DFT results

| compound | space group | system | functional | remark | ω_max(Γ) [cm^-1] | lab value |
|---|---|---|---|---|---|---|
| copper silicide (Cu5Si) | P-62m | - | GGA-PBEsol | without LO-TO splitting | 299 | - |
| Pb4CdS3Se2 | I4mm | +2.25% biaxial strain in the (110) plane, other dimensions held | GGA-PBEsol | without LO-TO splitting | 203 | - |
| sodium potassium bromide (NaK2Br3) | I4/mmm | lattice fixed to that of NaK2Cl3 | r²SCAN | without LO-TO splitting | 195 | - |
| RbCsIn2Se4 | P-6m2 | on the lattice of RbCsSc2Se4 | r²SCAN | without LO-TO splitting | 218 | - |
| aluminum nitride (AlN) | - | [0001]–[11-20] shear strain: +3.38% | GGA-PBEsol | without LO-TO splitting | 716 | AlN (F-43m): highest zone-centre phonon = 646 cm⁻¹ (film, infrared spectroscopic ellipsometry) |
| KSeO2F | P21/m | -0.8% uniaxial strain parallel to [100] | r²SCAN | without LO-TO splitting | 908 | - |
| chalcopyrite ZnSiAs2 | I-42d | at 6 GPa | GGA-PBEsol | without LO-TO splitting | 422 | - |
| Sr3Al2As3P | C2 | -1.2% uniaxial strain along [100] | PET-OMat-S (machine-learned potential) | without LO-TO splitting | 376 | - |
| PbTiO3 | P21/m | +1.5% biaxial strain in the (100) plane | r²SCAN | without LO-TO splitting | 801 | unstrained PbTiO3 (tetragonal perovskite, P4mm): highest zone-centre phonon = 626.8 cm⁻¹ (ceramic, 300 K, unpolarised Raman) |
| intermetallic PtCu2 | Fm-3m | lattice fixed to that of PtAl2 | GGA-PBEsol | without LO-TO splitting | 162 | - |
| intermetallic NbFe4Au | F-43m | - | MACE-MPA-0 (machine-learned potential) | without LO-TO splitting | 219 | - |
| intermetallic SrPt2GaAl | I-4m2 | - | MACE-MPA-0 (machine-learned potential) | without LO-TO splitting | 241 | - |